Experiment gives SiO2 (quartz, P3121) a band gap of 9.0 eV (approximate). With HSE06@PBE, we obtain for high quartz (SiO$_2$) a calculated band gap of 7.45 eV.
With PBE+D3, we obtain for the (11$\bar{2}$0) facet of CdZnO$_2$ (cadmium zinc oxide) in R3m (t$_{film}$ = 10.0 Å) a calculated band gap of 0.71 eV.
Calculations on a SnSi$_2$Ge$_3$(100) slab in I$\bar{4}$m2 (H-passivated thin film, t = 8.2 Å) with PBE yield a calculated band gap of 0.88 eV.
When bulk AlMnGe (P4/nmm) is measured, the band gap is 0 eV (metallic, no gap). Calculations on a Cu2Sb-type AlMnGe(100) slab in P4/nmm (t$_{film}$ = 3.9 Å) with PBE yield a calculated band gap of 0.00 eV.
With r²SCAN, we obtain for the (10-10) surface of W2Mo in P-3m1 (15.4 Å film) a calculated band gap of 0.00 eV.
When bulk ZrS2 (phase not stated) is measured, the band gap is 1.7 eV (bulk). With PBEsol, we obtain for the (001) facet of ZrS$_2$ (zirconium sulfide) in P2$_1$/c (t$_{film}$ = 9.3 Å) a calculated band gap of 1.02 eV.
Calculations on a two-dimensional structure of Ge$_4$STe$_3$ with HSE06 yield a calculated band gap of 0.91 eV.
Calculations on a two-dimensional structure of Ga$_4$In$_4$SeS$_3$Te$_4$ with HSE06@PBE yield a calculated band gap of 2.18 eV.
Calculations on the (11$\bar{2}$0) facet of In$_3$GaN$_4$ (indium gallium nitride) in R3m (t$_{film}$ = 8.6 Å) with PBE0 yield a calculated band gap of 2.03 eV.
Experimentally, bulk CaTe (Fm-3m) has an optical gap of 4.1 eV. Calculations on a rock-salt CaTe(001) slab (t$_{film}$ = 12.6 Å) with PBEsol yield a calculated band gap of 1.60 eV.
As measured, bulk GeO2 (rutile, P42/mnm) has a band gap of 4.68 eV. Calculations on a tetragonal GeO$_2$(101) slab (t$_{film}$ = 9.7 Å) with HSE06@PBE yield a calculated band gap of 3.29 eV.
In experiments on bulk Y (α, P63/mmc), the band gap is 0 eV (a metal, no gap). With PBEsol, we obtain for a hcp Y(11$\bar{2}$0) slab in P6$_3$/mmc (t$_{film}$ = 10.8 Å) a calculated band gap of 0.00 eV.
With PBE0@PBE, we obtain for vacancy-ordered double perovskite SnCs$_2$I$_6$ a calculated band gap of 1.70 eV.
With r²SCAN, we obtain for GeSb2Se4 in R3m a calculated band gap of 0.40 eV.
When bulk AlN (wurtzite, P63mc) is measured, the band gap is 6.28 eV (300 K). Calculations on the (10-10) surface of wurtzite AlN in P63mc (10.8 Å film) with PBE0@PBE yield a calculated band gap of 4.66 eV.
In experiments on SnO (P4/nmm), the band gap is 0.7 eV (indirect, optical absorption). Calculations on α-SnO in P4/nmm with optB88-vdW yield a calculated band gap of 0.46 eV.
With rev-vdW-DF2, we obtain for an AlGa$_3$N$_3$P(010) slab in Cm (t$_{film}$ = 6.7 Å) a calculated band gap of 1.55 eV.
Calculations on the (11$\bar{2}$0) facet of NiSnSb$_2$ (nickel tin antimonide) in R3m (t$_{film}$ = 6.3 Å) with PBEsol yield a calculated band gap of 0.00 eV.
Calculations on a Na$_3$AsS$_4$(001) slab in P$\bar{4}$2$_1$c (t$_{film}$ = 14.4 Å) with HSE06@PBE yield a calculated band gap of 2.80 eV.
Calculations on SnTiO$_4$ (tin titanium oxide) in Cmmm with HSE06 yield a calculated band gap of 3.24 eV.
Calculations on SnCs$_2$ICl$_5$ in I4mm with B3LYP yield a calculated band gap of 2.95 eV.
With PBEsol, we obtain for the (11-20) surface of CaAl2PbSi in P3m1 (4.3 Å film) a calculated band gap of 0.74 eV.
As measured, GeBiSbTe4 (trigonal, R-3m) has a band gap of 0.2 eV. With GLLB-SC, we obtain for GeBiSbTe4 in R3m a calculated band gap of 0.60 eV.
With HSE06@PBE, we obtain for a ZnCdSeTe(11$\bar{2}$0) slab in R3m (t$_{film}$ = 6.6 Å) a calculated band gap of 2.26 eV.